Simulation summary

crystal  space group  case  functional  result  experiment
NaGdAu2Ge2  No. 164  -  PBE  largest atomic moment 6.95 μB; magnetisation 0.00 T; size of the spin polarisation at Fermi level 0.0 %; lead of parallel spins over the best other order -1 meV per magnetic atom  -
CeCoIn5  No. 123  -  PBE  bulk modulus 66 GPa  bulk modulus 72.8 GPa
TiV2Ni7  No. 12  -  r2SCAN  density 8.21 g/cm³; energy above competing phases 52 meV/atom; cohesive energy 4.93 eV/atom; states at Fermi level 0.52 per eV per atom  -
ZrAs2SeS4  C2  no spin  vdW-DF-cx  calculated band gap 0.81 eV  -
BeSiN2  Pmc21  -  r2SCAN  calculated least direct gap 6.21 eV  -
RbLa2AgSe4  R-3m  -  r²SCAN+rVV10  calculated band gap 2.35 eV  -
Hf2RhCu  No. 225  -  r2SCAN  volume 17.1 Å³/atom  -
ZnAl2Te4  I-4  -  r²SCAN+rVV10  density 4.91 g/cm³; energy above competing phases -24 meV/atom; cohesive energy 3.29 eV/atom  density 4.95 g/cm³ (defect chalcopyrite (uncertain))
KMnCr2Te3  Pm  -  PBE  magnetic moment 0.00 μB/atom  -
LuYCl6  No. 146  -  r²SCAN0  formation energy -2.66 eV/atom  -
NaGa(CO3)2  No. 148  -  r2SCAN  calculated band gap 4.64 eV  -
Cs2ZnBr4  No. 62  -  r²SCAN+rVV10  formation energy -1.68 eV/atom  -
Y2HgF7  C2/m  -  PBE  formation energy -3.48 eV/atom  -
rutile-type MnF2  -  double counting: following, kelvin: 600  PBEsol+DMFT at 600 K, paramagnetic  paramagnet's gap by DMFT 5.9 eV; paramagnet's largest lasting local moment along one axis by DMFT 4.9 μB; largest instantaneous local moment along one axis by DMFT 4.93 μB  MnF2 (rutile, P42/mnm): band gap 9.0 eV
Mn3Co3B2C  No. 189  -  r2SCAN  density 7.49 g/cm³; cohesive energy 5.08 eV/atom; states at Fermi level 0.302 per eV per atom  -
Ba2VSeS4  No. 12  -  r²SCAN+rVV10  density 4.04 g/cm³; cohesive energy 4.72 eV/atom  -
NaSbSe2  C2/c  -  r²SCAN+rVV10  volume 26.4 Å³/atom  -
Cs2KSb3  No. 5  -  HSEsol  volume 45.1 Å³/atom  -
Li2Pd3As2O10  No. 2  -  the learned potential PET-MAD, at its own relaxed structure and not DFT's  volume, as a learned potential alone relaxes it 11.87 Å³ per atom; formation energy, as a learned potential alone relaxes it -1.006 eV per atom; energy above rivals, as a learned potential alone relaxes it 219 meV per atom  -
TlVI3  No. 194  -  r²SCAN+U+rVV10  magnetic moment 0.00 μB/atom  -
Sr2GdMoO6  No. 14  -  r²SCAN+U  magnetic moment 0.00 μB/atom  -
Ac2AgIn  No. 225  -  r2SCAN  shear modulus 18 GPa; Young's modulus 48 GPa  -
Cu2Mn2O5  No. 12  -  r2SCAN  volume 13.4 Å³/atom  -
Bi4Ti3O12  I4/mmm  -  HSE06  calculated least direct gap 3.66 eV  -
K4MnO3I2  P21/m  -  r²SCAN+rVV10  density 2.92 g/cm³; energy above competing phases 23 meV/atom; cohesive energy 3.71 eV/atom  -
Zr5BeSn3  No. 193  -  r2SCAN  formation energy -0.62 eV/atom  -
LuAgTe2  No. 156  -  HSE06  calculated least direct gap 2.48 eV  -
Na2Au3In  No. 166  -  r2SCAN  density 9.82 g/cm³; energy above competing phases 15 meV/atom; cohesive energy 2.85 eV/atom; states at Fermi level 0.29 per eV per atom  -
KLaF4  No. 141  -  r²SCAN+rVV10  volume 16.7 Å³/atom  -
matlockite-type SrBrF  P4/nmm  -  r2SCAN  density 4.70 g/cm³; energy above competing phases -60 meV/atom; cohesive energy 4.72 eV/atom  -
Li2Ti3Br8  No. 156  -  r2SCAN  largest atomic moment 1.18 μB; magnetisation 0.00 T; lead of parallel spins over the best other order -44 meV per magnetic atom  -
SrNi4Ge3  No. 123  -  r2SCAN  magnetic moment 0.00 μB/atom  -